Computed values

When CaC2-type YC$_{2}$ is calculated with DFT-PBE, the atomic volume is 13.9 Å3/atom. In experiments on it, the volume is 13.95 Å³/atom (diffraction).
When rutile-type SiO$_{2}$ (pressure: 16 GPa) is calculated with DFT-PBEsol, the average electron effective mass is 0.48 m₀. Measurements on SiO2 (amorphous) find an electron mass of 0.5 m_e (film, tunnelling effective mass, thermally grown thin oxide, Fowler-Nordheim tunnelling).